Calculated properties

At the r2SCAN meta-GGA level, Li3CuS8 in #148 shows an average volume per atom of 17.5 Å^3/atom.

At the r2SCAN+U level, AlIr2V3O12 in #44 shows an average volume per atom of 11.8 Å^3/atom.

According to r2SCAN meta-GGA, BiGe3O8 in #71 has an average volume per atom of 10.8 Å^3/atom.

According to r2SCAN meta-GGA, RhIrB2 in P-6m2 has an average volume per atom of 10.3 Å^3/atom.

According to r2SCAN+U, ZnMoO2 in #131 has an average volume per atom of 13.1 Å^3/atom.

At the r2SCAN meta-GGA level, CaBeGe in #187 shows an average volume per atom of 19.5 Å^3/atom.

According to r2SCAN meta-GGA, Sr3PbO4 in #160 has an average volume per atom of 17.5 Å^3/atom.

At the r2SCAN+rVV10 level, BiNOF6 in #146 shows an average volume per atom of 13.6 Å^3/atom.

According to r2SCAN+U, MnSc2GeO6 in #146 has an average volume per atom of 10.9 Å^3/atom.

According to r2SCAN meta-GGA, Rh8Zn3Si5 in #146 has an average volume per atom of 13.2 Å^3/atom.

At the r2SCAN+rVV10 level, Fe3RuS8 in #10 shows an average volume per atom of 13.9 Å^3/atom.

According to r2SCAN meta-GGA, Y2Ru in #225 (NSP calculation) has an average volume per atom of 25.6 Å^3/atom.

At the GGA-PBEsol level, TlHg2O3 in Pmmn shows an average volume per atom of 16.9 Å^3/atom.

At the r2SCAN+U level, Mg4NiO5 in C2/m shows an average volume per atom of 9.2 Å^3/atom.

At the r2SCAN+rVV10 level, NaSiB6 in #63 shows an average volume per atom of 9.4 Å^3/atom.

According to r2SCAN meta-GGA, Fe5AlS8 in #166 has an average volume per atom of 17.5 Å^3/atom.

At the revTPSS level, Zr2Fe3Al in R-3m shows an average volume per atom of 14.5 Å^3/atom.

At the r2SCAN+D4 level, WSiTe in #129 shows an average volume per atom of 19.8 Å^3/atom.

At the rev-vdW-DF2 level, KSrLa3Te10 in I4mm shows an average volume per atom of 33.1 Å^3/atom.

As measured, SnTa2O6 (Cc) has a volume of 12.85 Å³/atom (diffraction). According to r2SCAN meta-GGA, SnTa2O6 in #7 has an average volume per atom of 13.4 Å^3/atom.

At the r2SCAN meta-GGA level, KUS3 in Pnma shows an average volume per atom of 27.1 Å^3/atom.

At the r2SCAN meta-GGA level, DyHfHg2 in Fm-3m shows an average volume per atom of 22.8 Å^3/atom.

According to r2SCAN+rVV10, LiAg3Sc4S8 in #166 has an average volume per atom of 18.8 Å^3/atom.

According to r2SCAN+rVV10, Ba3ZnTe2S3 in #176 has an average volume per atom of 30.5 Å^3/atom.

According to r2SCAN meta-GGA, CaZrSb in I4/mmm has an average volume per atom of 26.9 Å^3/atom.

At the HSEsol level, MgCdTe2 in #115 shows an average volume per atom of 33.6 Å^3/atom.

According to r2SCAN meta-GGA, Y2NS in #166 has an average volume per atom of 17.7 Å^3/atom.

According to r2SCAN+rVV10, Mg3CdSb8 in #1 has an average volume per atom of 35.5 Å^3/atom.

According to r2SCAN meta-GGA, ZnGa12As2Se13 in Cm has an average volume per atom of 24.8 Å^3/atom.

According to r2SCAN meta-GGA, CsHf3Bi4Sb in #47 has an average volume per atom of 34.2 Å^3/atom.

At the r2SCAN meta-GGA level, BeAlAsTe in #160 shows an average volume per atom of 22.9 Å^3/atom.

According to r2SCAN meta-GGA, MgGa12O19 in #148 has an average volume per atom of 10.4 Å^3/atom.